DFT results

| Compound | Symmetry | System | Theory | Remark | Result | measured |
|---|---|---|---|---|---|---|
| In3SSe2 | P3m1, no. 156 | neutral selenium antisite on the sulfur site (site 2 of 2), simulation box of 36 atoms | r²SCAN+D3(BJ) | - | average displacement of first-nearest-neighbor atoms away from the defect site 0.055 Å; displacement d_max of the most displaced host atom 0.059 Å | - |
| GeHgRb2Se4 | I-4, no. 82 | (100)-oriented surface, film 7.7 angstroms in thickness | mBEEF | - | CBM depth below vacuum 3.72 eV | - |
| AgInSeTe | R3m, no. 160 | - | BEEF-vdW | doubtful: it includes the strain energy of another functional's geometry | formation energy -0.25 eV per atom | - |
| stannite-type copper zinc germanium sulfide | - | tin-on-copper substitution, substituted fraction x = 1/10 | PET-OMat-S+D3(BJ) (machine-learned potential) | - | ΔE_sub 1.86 eV | - |
| Sr3ScCrO6 | R-3c | - | PBEsol | not the ground state | second-order elastic constant C33 305.3 GPa; second-order elastic constant C44 65.38 GPa; largest local spin magnetic moment μ_spin 2.368 μ_B; Voigt-Reuss-Hill Poisson ratio ν_VRH 0.251 | - |
| Mo2Pt5Rh2 | C2/m, no. 12 | (001)-oriented surface, film 15.6 angstroms in thickness | HSE06 | - | WF 4.96 eV | - |
| RhPt3Cu12 | P4/mmm | Ni substituting for Cu (site 3 of 5), 8.33% Ni | PBEsol | - | density of states N(E) averaged over approximately E_F ± 0.4 eV 0.779 states/eV per atom | - |
| copper molybdate-III | - | (010)-oriented surface, film 14.5 angstroms in thickness | HSE06 | not the ground state | calculated E_gap 2.86 eV | - |
| KZn2BO3Br2 | R32 | - | r²SCAN+D4 | - | calculated width of the largest electronic gap close to E_F 4.328 eV; calculated E_LUMO − E_HOMO 4.328 eV | optical gap 6.01 eV (UV absorption edge) |
| Co2GeMn2Si | P-6m2, no. 187 | (11-20)-oriented surface, film 4.0 angstroms in thickness | vdW-DF2 | - | density of states N(E) averaged over approximately E_F ± 0.2 eV 1.119 states/eV per atom; spin polarization near the Fermi level 3.36 %; largest local spin magnetic moment μ_spin 2.348 μ_B | - |
| AlFeO6Sr2 | P4/mmm, no. 123 | zinc-on-aluminum substitution, substituted fraction x = 1/4 | PBEsol | doubtful | density of states N(E) averaged over approximately E_F ± 0.4 eV 0.407 states/eV per atom; spin polarization near the Fermi level -7.50 %; total magnetic moment per cell 13.55 μ_B | - |
| CuHfTi | P4/nmm, no. 129 | - | r2SCAN | - | formation energy -0.13 eV per atom | - |
| α-cristobalite germanium dioxide | - | palladium-on-germanium substitution, substituted fraction x = 1/8 | r2SCAN | - | total magnetic moment per cell 2 μ_B; largest local spin magnetic moment μ_spin 0.740 μ_B | - |
| Bi3ScSe6 | P2_1/m, no. 11 | (010)-oriented surface, film 6.0 angstroms in thickness | PBEsol | - | calculated minimum vertical band gap 0.888 eV | - |
| F8MgSrZn2 | Cmmm, no. 65 | (010)-oriented surface, film 10.6 angstroms in thickness | HISS | - | calculated minimum vertical band gap 7.670 eV | - |
| AlF5Mn | Cmcm, no. 63 | gallium-on-aluminum substitution, substituted fraction x = 1/6 | r2SCAN | - | ΔE_sub 3.95 eV | - |